{"compound": "Ga7 Zr1", "space_group": "Fm-3m, cubic", "method": "GAM", "volume [Å³/atom]": 17.5}
{"compound": "Ge1 Si8 Sn1", "space_group": "Cm, monoclinic", "method": "GGA-PBEsol", "volume [Å³/atom]": 21.5}
{"compound": "rock-salt tin monotelluride", "method": "DFT-LDA", "volume [Å³/atom]": 30.3, "measured": "volume 31.55 Å³/atom (diffraction)"}
{"compound": "Ag4 Te4 Ti1", "space_group": "I-42m, tetragonal", "method": "GGA-PBEsol", "volume [Å³/atom]": 28.0}
{"compound": "Ba1 Br1 Cl1", "space_group": "P4/nmm, tetragonal", "method": "PET-MAD-S 1.6 (machine-learned potential)", "volume [Å³/atom]": 35.6}
{"compound": "Bi1 Sb1 Te3", "space_group": "P2/m, monoclinic", "system": "under an applied pressure of 1 GPa", "method": "r²SCAN+D3(BJ)", "volume [Å³/atom]": 32.9}
{"compound": "Cu1 H6 Ir1 K2", "space_group": "P-3m1, trigonal", "system": "under biaxial strain of -0.5% in the (0001) plane", "method": "PBEsol+SOC", "volume [Å³/atom]": 13.5}
{"compound": "LaTi2Zn", "space_group": "P4/mmm", "method": "GGA-PBEsol", "volume [Å³/atom]": 19.3}
{"compound": "Ti3Pt", "space_group": "P63/mmc", "method": "HSE12s", "volume [Å³/atom]": 16.1, "measured": "Ti3Pt (Pm-3n): volume 15.91 Å³/atom (diffraction)"}
{"compound": "Cs2CaMgAs2", "space_group": "P-4m2", "method": "SOGGA", "volume [Å³/atom]": 32.4}
{"compound": "In2 Lu1 Sc1", "space_group": "P4/mmm, tetragonal", "method": "PET-MAD-S 1.6 (machine-learned potential)", "volume [Å³/atom]": 23.5}
{"compound": "trigonal elemental selenium", "system": "ε_[0001] = +3%, uniaxial", "method": "r²SCAN+D3(BJ)", "volume [Å³/atom]": 26.8, "measured": "unstrained Se (P3121): volume 26.10 Å³/atom (diffraction)"}
{"compound": "Sr2YLaIr", "space_group": "P4/mmm", "method": "PET-MAD-S 1.6 (machine-learned potential)", "volume [Å³/atom]": 38.6}
{"compound": "Ti2ZnSn", "space_group": "I-4m2", "method": "GGA-PBEsol", "volume [Å³/atom]": 17.0}
{"compound": "BaLaBS4", "space_group": "C2/m", "method": "r²SCAN", "volume [Å³/atom]": 24.7}
{"compound": "Pb3Ge2HgTe6", "space_group": "C2/m", "method": "HSEsol", "volume [Å³/atom]": 29.5}
{"compound": "Hg1 Li2 Se1 Sn1 Te3", "space_group": "Cm, monoclinic", "system": "ε_[010] = +2.4%, uniaxial", "method": "r²SCAN", "volume [Å³/atom]": 31.4}
{"compound": "purple plague (AuAl2)", "space_group": "Fm-3m, cubic", "method": "HSEsol+SOC", "volume [Å³/atom]": 17.7, "measured": "volume 18.00 Å³/atom (diffraction)"}
{"compound": "indium(II) selenide", "space_group": "I4/mcm, tetragonal", "method": "PET-OMAD-S (machine-learned potential)", "volume [Å³/atom]": 26.4}
{"compound": "magnesia", "space_group": "Fm-3m, cubic", "system": "ε_[111] = +1%, uniaxial", "method": "WC", "volume [Å³/atom]": 9.5, "measured": "unstrained MgO (Fm-3m): volume 9.35 Å³/atom (300 K, diffraction)"}
{"compound": "Ba1 O4 Pb3", "space_group": "I4mm, tetragonal", "method": "GGA-PBEsol", "volume [Å³/atom]": 20.4}
{"compound": "Cl1 F1 Rb1", "space_group": "I4/mmm, tetragonal", "method": "mBEEF", "volume [Å³/atom]": 25.7}
{"compound": "Ga1 In1 O8 V2", "space_group": "C2/m, monoclinic", "method": "r²SCAN", "volume [Å³/atom]": 12.5}
{"compound": "Mg3ZnO4", "space_group": "P3m1", "method": "GGA-PBEsol", "volume [Å³/atom]": 11.9}
{"compound": "Se1 Te1 Zn2", "space_group": "R3m, rhombohedral", "system": "under biaxial strain of +1% in the (0001) plane", "method": "r²SCAN", "volume [Å³/atom]": 26.0}
{"compound": "Co1 Si2 W1 Zr1", "space_group": "I-4m2, tetragonal", "system": "under biaxial strain of -3% in the (110) plane", "method": "SevenNet-l3i5 (machine-learned potential)", "volume [Å³/atom]": 15.1}
{"compound": "Al1 Ni2 Ta1", "space_group": "Immm, orthorhombic", "method": "HSE", "volume [Å³/atom]": 13.1}
{"compound": "Na2Se", "space_group": "P-3m1", "method": "GGA-PBEsol", "volume [Å³/atom]": 28.0, "measured": "Na2Se (Fm-3m): volume 26.31 Å³/atom (diffraction)"}
{"compound": "As4 Ga1 In4 Sb1", "space_group": "I-4m2, tetragonal", "method": "HSE", "volume [Å³/atom]": 28.5}
{"compound": "Ta3 W2 Zr1", "space_group": "P4/mmm, tetragonal", "system": "ε_[001] = +1%, uniaxial", "method": "r²SCAN+SOC", "volume [Å³/atom]": 18.1}
{"compound": "aluminum oxide chloride", "space_group": "Pmmn, orthorhombic", "method": "HSE06+D3(BJ)", "volume [Å³/atom]": 14.4, "measured": "volume 16.71 Å³/atom (diffraction)"}
{"compound": "CdHg3Se4", "space_group": "I-42m", "method": "DFT-LDA", "volume [Å³/atom]": 28.0}